Computed values

At the MACE-MPA-0 (machine-learned potential) level, SnGeSi₂O₈ [Immm] shows a formation energy of -2.20 eV/atom.

According to GGA-PBEsol, ordered Sn₀.₅Ge₀.₅O₂ [Cmmm] (+0.5% biaxial strain in the (001) plane) has a lowest optical phonon at the zone centre (negative if imaginary) of 119.6 cm⁻¹.

According to r²SCAN, MgZn2O3 [P3m1] has a calculated smallest direct gap of 1.696 eV. When MgZn2O3 (alloy, P63mc) is measured, the band gap is 3.99 eV (film, optical transmission).

According to GGA-PBE, AuFeOTe [Cmme] (-1.5% biaxial strain in the (001) plane) has a volume of 18.9 Å³/atom.